According to r²SCAN, Sr5Ga5Pb [P-6m2] has a theoretical density of 5.399 g/cc, a ⟨dNN⟩ of 3.058 Å, a lattice parameter a of 5.788 Å, a length of lattice vector c of 10.54 Å and an average distance from the Pb site to its 5 nearest neighbors of 3.401 Å.

At the SevenNet-0 (machine-learned potential) level, GeLa4Se2Te [I4/mmm] shows a bulk elastic modulus of 59 GPa.

At the LDA level, C5H7F2N5 [Pnma] shows a direction-averaged hole mass mh (harmonic mean) of 2.901 m₀.

At the HSE06 level, AlGaRe2Si2 [I-4m2] shows a formation enthalpy of -0.54 eV atom⁻¹.

When CuZn (Pm-3m) is measured, a = 2.958 Å and the density is 8.32 g/cm³ (zhanghengite, calculated from X-ray cell). According to PBEsol, beta-brass (CuZn) has a lattice parameter a of 2.913 Å, a theoretical density of 8.659 g/cc, a ⟨dNN⟩ of 2.523 Å, a minimum first-shell distance around Cu of 2.523 Å and a distance from Cu to its farthest first-shell neighbor of 2.523 Å.

According to rev-vdW-DF2, Mo4SeTe7 [P3m1] ((0001) plane strained biaxially by -3.6%) has a calculated bandgap of 0.33 eV.

At the MS1 level, AlTiZn [P6_3/mmc] (uniaxial strain ε = +1% along [1-100]) (remark: doubtful) shows a density of states within about 0.2 eV of the Fermi energy of 0.481 states/eV per atom.

At the PBEsol level, CoCu2IrNi2 [C2/m] shows a magnetization M of 0.47 μB/atom.

At the r²SCAN level, Cr2Nb3 [P4/mmm] (lattice parameters set to W3Cr2 values) shows a density of states within about 0.2 eV of the Fermi energy of 0.822 states/eV per atom.

According to B1WC, SbGaBr6 [R-3] has a calculated direct band gap of 2.470 eV.

According to EV93, MnSe5Ta [P2_1/m] (+1.5% strain along the [010] axis, no transverse cell relaxation) (remark: not the ground state) has a magnetization M of 0.54 μB/atom.

At the r²SCAN level, NaO4U [R-3m] ((0001) plane strained biaxially by +3.6%) shows a softest optical mode frequency at q = 0 (negative if unstable) of 113.9 cm⁻¹.

At the TASK level, C3Ge2Sn3 [Pm] (uniaxial strain ε = +0.75% along [100]) shows a density of states within about 0.2 eV of the Fermi energy of 0.031 states/eV per atom.

At the HSE06+D3 level, C10H10O2S2 [C2/c] (+1.5% (010) biaxial strain, out-of-plane dimension fixed) shows an electron effective mass m* of 2.56 m₀.

According to r²SCAN, Bi2MgSn2 [Cmc2_1] has a calculated bandgap of 0.00 eV.

At the B3PW91 level, BiO2SbSe [Cmmm] (-2.25% (001) biaxial strain, out-of-plane dimension fixed) shows a calculated direct band gap of 2.034 eV.

According to r²SCAN, FO4RbTe [P-1] (remark: doubtful: it includes the strain energy of another functional's geometry) has a formation enthalpy of -1.05 eV atom⁻¹.

At the HSE06 level, BeMg3S2Te2 [R3m] shows a formation enthalpy of -1.11 eV atom⁻¹.

Experiment gives unstrained Al2BaO4 (P6322) a volume of 14.88 Å³/atom (diffraction). According to HSE06, Al2BaO4 [P6_322] ((0001) plane strained biaxially by -1.2%) has an average volume per atom of 14.6 Å³ per atom.

According to PBEsol, BaF6Sn [Fm-3m] ((111) plane strained biaxially by +1.6%) has an electron effective mass m* of 0.73 m₀.

At the HLE16 level, Cl6KRbZr [I-4] (remark: doubtful) shows an electron effective mass m* of 4.74 m₀.

According to SevenNet-l3i5 (machine-learned potential), Ge6MoTi2 [C222] ((001) plane strained biaxially by +1%) has an E_strain of 2.332 meV atom⁻¹ and an average in-plane stress (tensile positive) of 2.297 GPa.

At the r²SCAN level, Au3CuNi2Sn6 [P-31m] (P-31m ordered phase, 67% dissimilar pairs) shows a lattice parameter a of 7.194 Å, a length of lattice vector c of 5.319 Å, a theoretical density of 10.34 g/cc and a ⟨dNN⟩ of 2.644 Å.

At the PET-MAD-S 1.6 (machine-learned potential) level, NbGe [Immm] (-1.5% uniaxial strain along [100]) shows an E_strain of 0.960 meV atom⁻¹ and a uniaxial stress (tension positive) of -1.107 GPa.